How well do first-principles methods describe G-type Ce2Si2O7?

Volume. Calculations give 14.1 Å³/atom with r²SCAN and 14.13 Å³/atom with r²SCAN+U. Measurements give 14.09 Å³/atom (298 K, diffraction).

Density. Calculations give 4.79 g/cm³ with r²SCAN+U and 4.8 g/cm³ with r²SCAN. Measurements give 4.84 g/cm³ (type G (pseudo-orthorhombic, P21/n), powder, X-ray density) and 4.81 g/cm³ (type G (pseudo-orthorhombic, P21/n), powder, 293 K, pycnometer).